We ran HSE06+D3 on C9H6FNO3Se (space group #2) (in the unit cell of C9H6FNO3S) and found that its theoretical band gap is 4.02 eV.

We ran HSE06 on AlAsGa2P2 (space group #139) and found that its theoretical band gap is 0.00 eV.

When BN2Sc (space group #156) is calculated with evGW0@r2SCAN, the theoretical band gap is 3.21 eV.

When AlInNa2S4 (space group #82) is calculated with HSE06, the theoretical band gap is 3.85 eV.

When Fe7HfZr (space group #8) is calculated with PBEsol+DMFT, the theoretical band gap is 0.00 eV.

We ran B1WC on H2NTl (space group #11) (+1.5% isotropic strain within the (001) plane) (remark: doubtful: a label or description may not fit the structure that was computed) and found that its theoretical band gap is 1.53 eV.

We ran B1WC on CaLu2O6Zr (space group #146) and found that its theoretical band gap is 5.94 eV.

When AlGaIr4Mn2 (space group #123) is calculated with HSE06, the theoretical band gap is 0.00 eV.

When Cs3I2ORb (space group #71) (+2% isotropic strain within the (001) plane) is calculated with r2SCAN, the theoretical band gap is 1.29 eV.

When MoO4Zn (wolframite, P2/c) is measured, the band gap is 3.22 eV. When MoO4Zn (space group #63) is calculated with WC, the theoretical band gap is 3.63 eV.

We ran HSE06 on Cd3MgSeTe3 (space group #38) and found that its theoretical band gap is 1.56 eV.

We ran HSE06@PBE on Ag6AsPS6 (space group R3) (at 1.5 GPa) and found that its theoretical band gap is 1.82 eV.

We ran HSE06+D3 on Sc4Se3Te3 (space group #166) (-1.5% isotropic strain within the (0001) plane) and found that its theoretical band gap is 0.87 eV.

When Ag4O4STe (space group #198) (external pressure of 5 GPa) is calculated with HLE16, the theoretical band gap is 1.93 eV.

When GeSn4Te5 (space group #139) is calculated with HSE06, the theoretical band gap is 0.32 eV.

When MgPb2S4Sn (space group #12) is calculated with r2SCAN, the theoretical band gap is 0.65 eV.

When MnS2Se4Ta2 (space group #156) (ferromagnetic) is calculated with HSE06, the theoretical band gap is 0.00 eV.

When CdHgO2 (space group #129) is calculated with HSE06, the theoretical band gap is 0.00 eV.

When La3LuO9Y2 (space group #156) is calculated with PBEsol, the theoretical band gap is 3.35 eV.

We ran HSE06 on Ba4Ni (space group #221) and found that its theoretical band gap is 0.00 eV.

We ran BEEF-vdW on CoPt6Rh2Sc3 (space group #12) (-1.2% isotropic strain within the (001) plane) and found that its theoretical band gap is 0.00 eV.

We ran r2SCAN+rVV10 on GaNi4SbSn2 (space group #139) and found that its theoretical band gap is 0.00 eV.

When PdSe2 (layered pentagonal, Pbca) at ambient pressure is measured, the band gap is 0.49 eV (300 K, photoconductor spectral response). We ran HSE06 on cubic PdSe2 (external pressure of 4 GPa) and found that its theoretical band gap is 0.00 eV.

We ran r2SCAN0 on B2CaO4 (space group #87) and found that its theoretical band gap is 8.41 eV.